DFT results

## half-Heusler yttrium platinum bismuthide, Ag_Bi defect, on 1 of 8 sublattice sites
r²SCAN results
remark: doubtful
ΔE_sub: 1.93 eV

## Na6AgAuO2 [#225]
GGA-PBEsol results
remark: doubtful
static εr: 13.9

## Ga3AlN4 [P3m1], (11-20) surface, 8.0 Å film
GGA-PBEsol results
conduction band minimum below the vacuum level: 4.09 eV

## ordered In0.25Ga0.5Al0.25P(010) surface [#8], 5.9 Å thick layer
HSE06@PBE results
conduction band minimum below the vacuum level: 4.19 eV

## Cd2ZnHgSe4 [Pc]
r²SCAN results
remark: doubtful: it includes the strain energy of another functional's geometry
E_f: -0.64 eV/atom

## ordered GeTe0.75Se0.25, atomically thin sheet
r²SCAN results
computed band-gap energy: 1.08 eV

## zinc-blende cadmium telluride(110) surface [#216], 6.8 Å thick layer
GGA-PBEsol results
ionization potential (IP): 5.21 eV
experimental value: ionisation energy = 5.78 eV ((110) face)

## pyrargyrite silver thioantimonite, Si_Sb defect, on 1 of 4 sublattice sites
GGA-PBEsol results
ΔE_sub: 0.28 eV

## brookite titanium dioxide(010) surface, 4.6 Å thick layer
PBEsol+U results
ionization potential (IP): 7.98 eV
experimental value: TiO2 (phase not stated): ionisation energy = 7.3 eV

## Ga3PAsSb(11-20) surface [#156], 4.1 Å thick layer
PET-MAD-S 1.6+D3(BJ) (machine-learned potential) results
surface energy γ: 0.63 J/m²

## GeSiO4 [Cmmm], neutral Ge vacancy, 24-atom cell
WC results
remark: doubtful: the moment doesn't fit the electron count, so bands are partly filled on this k-mesh
computed widest DOS gap near the Fermi level EF: 2.575 eV
computed gap between the highest occupied and lowest unoccupied levels: 0.000 eV

## vanadium(II) fluoride(001) surface [#136], 8.2 Å thick layer
GGA-PBE results
largest atomic spin magnetic moment: 2.752 μB

## Ta5NbC3N3(010) surface [#38], 9.1 Å thick layer
GGA-PBEsol results
work function Φ: 4.43 eV

## chromium monotelluride, slab cut parallel to the (10-10) plane, ~10 Å thick, outermost Te replaced by Se
GGA-PBE results
work function Φ: 4.52 eV

## orthorhombic PdSn(010) surface, 6.0 Å thick layer
LDA results
remark: doubtful: it includes the strain energy of another functional's geometry
surface energy γ: 1.36 J/m²

## Ti2CN [#166]
GGA-PBE results
density of states within about 0.4 eV of the Fermi energy: 0.324 states/eV per atom

## WTeMoO9 [#156]
GGA-PBE results
remark: doubtful: it includes the strain energy of another functional's geometry
E_f: -1.49 eV/atom

## WSiC2 [#160], Ga_Si defect, on 1 of 7 sublattice sites
r2SCAN+SOC results
density of states within about 0.4 eV of the Fermi energy: 0.331 states/eV per atom

## cubic cadmium sulfide(110) surface [#216], 16.8 Å thick layer
PW91 results
conduction band minimum below the vacuum level: 4.73 eV
experimental value: CdS (P63mc): electron affinity = 4.5 eV (approximate value)

## BaCaZr2O6 [Imm2], (100) surface, 11.7 Å film
GGA-PBEsol results
computed direct band gap: 3.919 eV

## Ge [Cmcm], (001) surface, 6.6 Å film, hydrogen-capped
HSE06@PBE results
remark: doubtful: the k-points may have missed a band edge, or a crossing of bands
computed direct band gap: 1.235 eV

## ordered Cd0.5Zn0.5S0.5Se0.5(11-20) surface [#156], 6.1 Å thick layer
GGA-PBEsol results
avg. NN distance rNN: 2.358 angstrom
vertical distance between the film's topmost and bottommost nuclei: 4.367 angstrom
minimum nearest-neighbour distance: 2.241 angstrom

## TaMoIr2Si2 [#26]
GGA-PBE results
total magnetic moment per atom: 0.10 μB per atom

## ordered AlP0.5As0.5(11-20) surface [#156], 7.9 Å thick layer
GGA-PBEsol results
computed band-gap energy: 1.76 eV

## CoNi3Si8 [Cmmm], As substituting for Si (next to 2 Co, 2 Ni and 6 Si), 6.25% As
GGA-PBEsol results
unit cell dimension a: 7.618 angstrom
b: 10.77 angstrom
cell length c: 3.811 angstrom
mean dopant–neighbour distance over the 10 closest atoms: 2.579 angstrom
change in average atomic volume: 1.903 %

## GaBAsSb [#160]
HSE06@PBE results
computed band-gap energy: 1.21 eV

## tin dioxide [#186], atomically thin sheet, 1 monolayer
rev-vdW-DF2 results
ionization potential (IP): 8.58 eV
experimental value: SnO2 (P42/mnm): ionisation energy = 8.6 eV

## MnNiTi2O6 [#146], Mn_Ni^{×} defect, cell size N_atoms = 40
GGA-PBE results
average outward breathing displacement of the defect's nearest neighbours: 0.031 angstrom
maximum host-atom displacement: 0.038 angstrom

## GaAl2P3(100) surface [#119], 7.8 Å thick layer
PBE+D3 results
remark: doubtful: it includes the strain energy of another functional's geometry
surface energy γ: 1.07 J/m²

## Co2ZrSi2 [#139], Sb_Si defect, on 1 of 10 sublattice sites
SCAN results
remark: doubtful: it includes the strain energy of another functional's geometry
ΔE_sub: 2.19 eV

## ZnSiN2 [R-3m], (11-20) surface, 7.1 Å film
GGA-PBEsol results
avg. NN distance rNN: 1.900 angstrom
vertical distance between the film's topmost and bottommost nuclei: 5.780 angstrom
minimum nearest-neighbour distance: 1.809 angstrom

## Al3AsSb2 [#156]
MACE-MPA-0 (machine-learned potential) results
Hill-averaged shear modulus GH: 25.60 GPa
modulus of elasticity (Hill average): 66.83 GPa
stiffness matrix element C11: 90.12 GPa
stiffness matrix element C12: 41.19 GPa
stiffness matrix element C13: 36.20 GPa
stiffness matrix element C33: 107.5 GPa